We ran DFT (PBEsol) on orthorhombic Ru₂IrAg (space group Pmm2) and found that its volume is 14.3 Å³ per atom.

We ran SevenNet-0 (machine-learned potential) on orthorhombic Ir₅Ni₃Ge₄ (space group Pmm2) (pressure: 2 GPa) (remark: doubtful: it relaxed to a cell whose proportions differ from the given one's by over 8%) and found that its volume is 13.8 Å³ per atom.

We ran MACE-MPA-0 (machine-learned potential) on triclinic Li₃GaAs₂Mo₂O₁₄ (space group P1̄) and found that its volume is 12.0 Å³ per atom.

In experiments on Rb2PtI6 (Fm-3m), the volume is 39.20 Å³/atom (diffraction). When vacancy-ordered double perovskite Rb₂PtI₆ is calculated with DFT (r2SCAN), the volume is 40.9 Å³ per atom.

When monoclinic MnCu₅ (space group P2/m) (uniaxial strain ∥ [001]: +1.5%) is calculated with MACE-MPA-0 (machine-learned potential), the volume is 12.5 Å³ per atom.

When trigonal CSi₁₁ (space group P3m1) is calculated with MACE-MPA-0 (machine-learned potential), the volume is 18.9 Å³ per atom.

We ran GFN1-xTB (tight binding) on In2GaAlN4 (space group Cm) (-1% uniaxial strain along [100]) and found that its volume is 14.7 Å³ per atom.

We ran DFT (r2SCAN) on MgCdZn2S4 (space group P3m1) (P3m1 order with 10% unlike pairs) and found that its volume is 21.7 Å³ per atom.

We ran DFT (PBE) on Pt3Al3BC (space group Amm2) and found that its volume is 14.9 Å³ per atom.

When rhombohedral LaTiAl₂O₆ (space group R32) is calculated with PET-OMat-S (machine-learned potential), the volume is 10.5 Å³ per atom.

We ran DFT (r2SCAN) on Al3As2Sb (space group Pm) and found that its volume is 24.9 Å³ per atom.

When orthorhombic NbMoCSi (space group Pmm2) is calculated with DFT (PBE), the volume is 13.8 Å³ per atom.

We ran GFN1-xTB (tight binding) on CuAu-ordered Ga₀.₅Al₀.₅As and found that its volume is 22.8 Å³ per atom.

We ran MACE-MPA-0 (machine-learned potential) on rhombohedral ordered LiTa₀.₅Nb₀.₅O₃ (space group R3̄) (uniaxial strain ∥ [112̄0]: +0.5%) and found that its volume is 11.1 Å³ per atom.

When half-Heusler ScNiBi (space group F-43m) is calculated with DFT (r2SCAN), the volume is 20.0 Å³ per atom.

We ran PET-MAD-S 1.6 (machine-learned potential) on trigonal WAlN₂ (space group P3m1) and found that its volume is 9.5 Å³ per atom.